DFT results

rMS-RPBEl gives TiGa3O6 (R3) (remark: doubtful: it includes the strain energy of another functional's geometry) an energy of formation of -1.88 eV per atom. DFT-PBEsol predicts that the (010) face of ordered MoP1.5As0.5 (Cm, #8) (6.3 Å thick film) has a density of states within about 0.2 eV of the Fermi level of 0.800 states/eV per atom. DFT-r2SCAN predicts that BaGaSbF (P4/nmm, #129) has an energy of formation of -1.91 eV per atom. WC predicts that the (110) surface of VPt8 (I4/mmm) (5.9 Å film) has a work function of 5.34 eV. DFT-PBEsol gives a neutral vacant Zn site (9-fold site) in Zn13Al2 (R-3m, #166) (30-atom simulation cell) a density of states within about 0.4 eV of the Fermi level of 0.319 states/eV per atom. vdW-DF-cx gives Sr2SbNO3 (Cmcm, #63) a calculated band gap of 0.77 eV. DFT-r2SCAN gives the (110) surface of ScZrZn2 (Fm-3m) (11.6 Å film) a density of states within about 0.2 eV of the Fermi level of 0.840 states/eV per atom. DFT-HSE06 gives CdHfTiO5 (Cmc2_1, #36) a median energy of the optical transitions of 8.935 eV. DFT-r2SCAN predicts that substitutional Cr on the Ga site in β-gallium(III) nitride (dopant: Cr, 6.25%) has a calculated widest gap near the Fermi level of 1.621 eV. Measurements on undoped GaN (zincblende, F-43m) find a band gap of 3.3 eV (0 K, direct). DFT-HSE06 predicts that substitutional Mn on the Sn site in Ti5Sn3 (P6_3/mcm, #193) (1-in-12 replacement) has a substitution energy of 3.06 eV. r²SCAN-L gives substitutional Ta on the Zr site in ordered Hf0.75Zr0.25S1.75Te0.25 (P3m1, #156) (1-in-4 replacement) a density of states within about 0.4 eV of the Fermi level of 0.229 states/eV per atom. HISS predicts that a thin (311)-oriented layer of IrSn2 (~8 Å thick, outermost Sn replaced by Pb) has a work function of 4.45 eV. sX-LDA gives the (101) face of Cu2ZnI4 (I-42m, #121) (21.3 Å thick film) a calculated band gap of 3.30 eV. In the lab, Cu2ZnI4 (I-42m) shows a band gap of 3.1 eV (film, optical absorption). DFT-PBEsol predicts that a neutral As interstitial in Fr3As (P63/mmc) (24-atom cell, As-rich) has a defect formation energy of 1.22 eV. DFT-r2SCAN gives Rh3In (I4/mmm, #139) an energy of formation of -0.21 eV per atom. DFT-HSE06 gives neutral interstitial Zn in Sr3Pt7Zn2 (C2/m, #12) (48-atom simulation cell) a density of states within about 0.4 eV of the Fermi level of 0.298 states/eV per atom. MACE-MPA-0 (machine-learned potential) gives Mg2RuIn (P6_3/mmc, #194) an elastic constant C44 of 25.97 GPa, a Poisson's ratio (Hill average) of 0.336, a longitudinal speed of sound in a polycrystal of 4.395 km/s, a transverse speed of sound in a polycrystal of 2.183 km/s and an elastic Debye temperature of 269.2 K. DFT-r2SCAN gives La3IrNi2Zn3 (P-62m) a volume of 20.2 Å³ per atom. DFT-HSE06 predicts that the (100) face of Sc4TiO4Se4 (C2/m, #12) (6.6 Å thick film) has a calculated band gap of 0.00 eV. DFT-r2SCAN gives substitutional Al on the Zn site in ordered Hg0.5Zn0.5Se (P-4m2, #115) (1-in-8 replacement) a lattice constant a of 4.165 Å, a lattice constant c of 6.052 Å, a mean distance from the doped site to its 4 nearest neighbours of 2.430 Å and a change in volume per atom of 1.297 %. DFT-HSE06 gives MgS (magnesium sulphide) (Cm, #8) a lattice constant a of 6.958 Å, a lattice constant b of 4.017 Å, a lattice constant c of 9.994 Å, a density of 2.067 g/cm³, a mean distance to the nearest neighbour of 2.449 Å and a mean distance from S to its 4 nearest neighbours of 2.450 Å. Measurements on MgS (Fm-3m) find a density of 2.68 g/cm³ (pycnometry). DFT-r2SCAN predicts that YPdAuIn (F-43m) has a lattice constant a of 6.853 Å. r²SCAN+D3(BJ) predicts that a free-standing 2D crystal of PtPdTe3Se (P3m1, #156) (3-layer-thick film) (remark: doubtful) has a work function of 5.44 eV. PET-MAD-S 1.6 (machine-learned potential) predicts that ordered Ba0.5Sr0.5AuAs0.75P0.25 (C2, #5) has a transverse speed of sound in a polycrystal of 1.921 km/s and an elastic Debye temperature of 215.5 K. DFT-r2SCAN gives Au2In (I4/mcm) a calculated band gap of 0.00 eV. DFT-r2SCAN predicts that the (10-10) face of ScPdGa (P-62m, #189) (18.9 Å thick film) has a surface energy of 1.70 J/m². DFT (LDA) gives the (10-10) surface of ZrNi3Ge2 (P63/mmc) (3.4 Å film) a density of states within about 0.2 eV of the Fermi level of 0.849 states/eV per atom. vdW-DF2 predicts that ScZnIn (P63mc) has a density of states within about 0.4 eV of the Fermi level of 0.355 states/eV per atom. DFT-r2SCAN predicts that ordered ZnP0.5SbAs0.5 (Cc, #9) has a density of 5.247 g/cm³, a mean distance to the nearest neighbour of 2.435 Å, a lattice constant a of 12.39 Å, a lattice constant b of 7.153 Å, a lattice constant c of 6.857 Å and a β of the conventional cell of 90.55 °. r²SCAN+rVV10 predicts that substitutional Hf on the Mo site (next to 6 Mo, 4 Nb and 4 Ti) in Ti2NbMo3 (C2, #5) (1-in-12 replacement) has a density of states within about 0.4 eV of the Fermi level of 0.974 states/eV per atom. SCAN+rVV10 gives a neutral vacant S site in La2OS2 (Ibam, #72) (30-atom simulation cell) (remark: doubtful: the moment doesn't fit the electron count, so bands are partly filled on this k-mesh) a net spin moment of the cell of 1.099 μB and a largest spin moment on one atom of 0.060 μB. DFT-HSE06 predicts that Ti2AgAl3 (R-3m, #166) (remark: doubtful) has a largest spin moment on one atom of 0.938 μB.